{"compound": "orthorhombic Y₂SSe₂", "space_group": "Immm", "method": "r²SCAN", "lattice parameter a [Å]": 3.987, "lattice parameter b [Å]": 5.671, "unit-cell edge length c [Å]": 12.34, "mass density [g/cc]": 4.377, "mean nearest-neighbour (NN) spacing [Å]": 2.798, "shortest Y–neighbor distance in the first coordination shell [Å]": 2.771}
{"compound": "tetragonal Ba₁₀CaLa", "space_group": "I4/mmm", "method": "PET-MAD-S 1.6 (machine-learned potential)", "formation energy [eV per atom]": 0.06}
{"compound": "tetragonal RbSrBi", "space_group": "P4/nmm", "method": "PET-OMat-S (machine-learned potential)", "V/N [Å3/atom]": 49.2}
{"compound": "tetragonal magnesium gallium selenide", "space_group": "I-42m", "method": "GGA-PBEsol", "conduction-band effective mass [m_e]": 0.13}
{"compound": "tetragonal strontium thioaluminate", "space_group": "I422", "system": "lattice parameters set to BaAl₂S₄ values", "method": "HSE06", "theoretical band gap Eg [eV]": 4.67}
{"compound": "rhombohedral Sn₃S₃Se₂Te", "space_group": "R3", "method": "rVV10", "modulus of rigidity (Hill average) [GPa]": 16.38, "E_VRH [GPa]": 42.46, "stiffness matrix element C11 [GPa]": 92.84, "stiffness matrix element C12 [GPa]": 30.29, "stiffness matrix element C13 [GPa]": 20.29}
{"compound": "rhombohedral YC₃O₆H₃", "space_group": "R3m", "method": "MACE-MPA-0 (machine-learned potential)", "V/N [Å3/atom]": 9.9}
{"compound": "orthorhombic Pd₅Tl", "space_group": "Cmmm", "method": "GGA-PBEsol", "formation energy [eV per atom]": -0.15}
{"compound": "monoclinic BiIn₂SbTe₆", "space_group": "Pm", "method": "LDA", "density of states N(E) averaged over approximately EF ± 0.2 eV [states/eV per atom]": 0.153}
{"compound": "GaAl3P3Sb", "space_group": "Cm", "method": "HISS", "V/N [Å3/atom]": 22.2}
{"compound": "orthorhombic NbCrCo", "space_group": "Imma", "system": "at a pressure of 3 GPa", "method": "PET-OMat-S (machine-learned potential)", "remark": "without LO-TO splitting", "ω_max(Γ) [1/cm]": 328}
{"compound": "zinc-blende GaN", "space_group": "F-43m", "method": "vdW-DF3-opt2", "formation energy [eV per atom]": -0.61, "lab value": "GaN (P63mc): formation enthalpy = -37.7 kcal/mol (standard heat of formation extracted from N2 equilibrium pressure curve, equilibrium N2 pressure)"}
{"compound": "HfW2NbSi4", "space_group": "Pmm2", "method": "HSE06", "density of states N(E) averaged over approximately EF ± 0.2 eV [states/eV per atom]": 0.380}
{"compound": "cubic ZrCo₄Sn", "space_group": "F-43m", "method": "HSE06", "theoretical band gap Eg [eV]": 0.00}
{"compound": "orthorhombic InAl₅P₆", "space_group": "C222", "method": "GFN1-xTB (tight binding)", "V/N [Å3/atom]": 22.3}
{"compound": "monoclinic tin niobate", "space_group": "C2/c", "system": "-2.4% uniaxial strain parallel to [100]", "method": "GGA-PBEsol", "lowest optical phonon frequency at Γ (imaginary shown as negative) [1/cm]": 65.50, "mean high-frequency relative permittivity": 7.019, "orientationally averaged refractive index in the long-wavelength limit": 2.649}
{"compound": "Sn2SiGe5", "space_group": "Cm", "method": "SCAN", "remark": "doubtful: it includes the strain energy of another functional's geometry", "formation energy [eV per atom]": 0.06}
{"compound": "TaHfC2", "space_group": "R3m", "method": "GGA-PBEsol", "orientation-averaged ρλ product [10⁻¹⁶ Ω m²]": 12.57, "in-plane ρλ product [10⁻¹⁶ Ω m²]": 9.874, "ρλ product along [001] [10⁻¹⁶ Ω m²]": 27.65, "Voigt-Reuss-Hill Poisson ratio ν_VRH": 0.257, "aggregate compressional wave velocity VP [km s⁻¹]": 6.039, "transverse acoustic velocity vT in polycrystalline form [km s⁻¹]": 3.456}
{"compound": "tetragonal InSn₃", "space_group": "I4/mmm", "method": "HSE06", "lowest optical phonon frequency at Γ (imaginary shown as negative) [1/cm]": 43.55}
{"compound": "tetragonal CeFeGe₃", "space_group": "I4mm", "method": "PET-OMat-S (machine-learned potential)", "lowest optical phonon frequency at Γ (imaginary shown as negative) [1/cm]": 98.93}
{"compound": "orthorhombic Ba₂Zn₃", "space_group": "Immm", "method": "GGA-PBEsol", "formation energy [eV per atom]": -0.18}
{"compound": "tetragonal BaBiO₂I", "space_group": "I4mm", "system": "[100]–[001] shear strain: +4.5%", "method": "HSE06", "theoretical band gap Eg [eV]": 2.93}
{"compound": "wurtzite InAs", "space_group": "P63mc", "system": "-3% biaxial strain in the (0001) plane", "method": "GGA-PBEsol", "lowest optical phonon frequency at Γ (imaginary shown as negative) [1/cm]": 38.06, "average κL at 300 K [W/(m K)]": 17.56, "κph(300 K) perpendicular to the c axis [W/(m K)]": 15.87, "lattice contribution to the c-axis thermal conductivity at 300 K [W/(m K)]": 20.94, "average lattice thermal conductivity of the isotopically pure crystal at 300 K [W/(m K)]": 17.59, "lab value": "InAs (P63mc): thermal conductivity = 14 W/(m K) (nanostructure, 70 nm, along c, 295 K, 3-omega on suspended single nanowires)"}
{"compound": "B2 CoFe", "system": "+2.4% (110) biaxial strain, out-of-plane dimension fixed", "method": "GGA-PBEsol", "remark": "without LO-TO splitting", "ω_max(Γ) [1/cm]": 242}
{"compound": "rhombohedral AuAgCl₆", "space_group": "R-3", "method": "HISS", "theoretical band gap Eg [eV]": 2.22}
{"compound": "cubic Ti₂RuCu", "space_group": "Fm-3m", "method": "PET-OMat-S (machine-learned potential)", "V/N [Å3/atom]": 14.6}
{"compound": "In2SnBr2I2", "space_group": "C2/m", "method": "r²SCAN", "Debye temperature ΘD from the average sound velocity [K]": 107.0}
{"compound": "tetragonal SNF", "space_group": "P-42₁c", "system": "at a pressure of 1 GPa", "method": "HSE06+D3(BJ)", "theoretical lowest direct bandgap [eV]": 5.225}
{"compound": "trigonal YZr₂N₃", "space_group": "P-3m1", "method": "HISS", "stiffness matrix element C33 [GPa]": 469.1, "stiffness matrix element C44 [GPa]": 184.5, "Voigt-Reuss-Hill Poisson ratio ν_VRH": 0.216, "aggregate compressional wave velocity VP [km s⁻¹]": 8.324, "transverse acoustic velocity vT in polycrystalline form [km s⁻¹]": 5.007, "Debye temperature ΘD from the average sound velocity [K]": 709.7}
{"compound": "tetragonal B₅N₄P", "space_group": "I-4", "method": "r²SCAN", "theoretical lowest direct bandgap [eV]": 4.137}
{"compound": "ScSbO4", "space_group": "Cmmm", "method": "DSH", "theoretical band gap Eg [eV]": 4.73}
{"compound": "rhombohedral Cs₄BeBi₂", "space_group": "R-3m", "method": "r²SCAN", "mass density [g/cc]": 4.278, "mean nearest-neighbour (NN) spacing [Å]": 3.230, "lattice parameter a [Å]": 6.554, "unit-cell edge length c [Å]": 30.01, "average distance from the Bi site to its first coordination shell [Å]": 2.344}